Ba2TeO (space group P4/mmm, #123) / PET-OMAD-S (machine-learned potential) / cell volume per atom: 33.7 Å3/atom; vs experiment: Ba2TeO (P4/nmm): volume 31.49 Å³/atom (200 K, diffraction)
Rh10ZnCd (space group I4/mmm, #139) / PBEsol+DMFT / largest screened d-shell local moment in the paramagnetic phase: 0.156 μ_B / highest instantaneous on-site magnetic moment of the d electrons: 1.330 μ_B / quasiparticle mass enhancement factor m*/m_b: 1.243
Sc5C3N (space group P63mc, #186) / DFT-HSE06 / cell volume per atom: 15.5 Å3/atom
InGa3P3As (space group R3m, #160) / HISS / cell volume per atom: 21.9 Å3/atom
Y6C3SeS2 (space group C2/m, #12) / HISS / energy relative to the composition-weighted average of Y2CS and Y2CSe in their R-3m forms: 5.172 meV atom⁻¹
CsGaAsH (space group P3m1) / PET-OMAD-S (machine-learned potential) (remark: without LO-TO splitting) / highest-frequency Γ mode without LO–TO splitting: 1603 1/cm
RbAgBr2 (space group R-3m, #166) / DFT-r2SCAN / computed E_g^dir: 2.857 eV
TlMgScCl6 (space group P312) / r2SCAN+SOC / computed E_g^dir: 3.850 eV
cobalt distannide (CoSn2) (space group I4/mcm, #140), +1.2% uniaxial strain along [100] / DFT-HSE06 / lowest zone-center optical phonon frequency (negative if imaginary): 100.2 1/cm
InAl4PAs4 (space group Cm, #8) / DFT-HSE06 / computed E_gap: 2.02 eV
cubic boron nitride, -0.5% uniaxial strain along [111] / PBE0-1/3 / computed E_gap: 7.24 eV; vs experiment: unstrained BN (zincblende, F-43m): band gap 6.4 eV (300 K, indirect)
CaAuAs (space group P63mc, #186) / DFT-PBEsol / lowest zone-center optical phonon frequency (negative if imaginary): 49.98 1/cm
NbFeP (space group F-43m, #216) / DFT-PBEsol / K_0: 230 GPa
SrIrGe3 (space group I4mm, #107), on the lattice of SrNiGe3 / N12 / near-Fermi-level density of states (DOS, window half-width ≈ 0.2 eV): 0.321 states/eV per atom
Fr2MoCuI6 (space group Fm-3m, #225), at 1 GPa / WC (remark: not the ground state) / largest atomic spin magnetic moment: 2.294 μ_B
SrMgBr2 (space group R-3m, #166) / DFT-HSE06 / cell volume per atom: 51.0 Å3/atom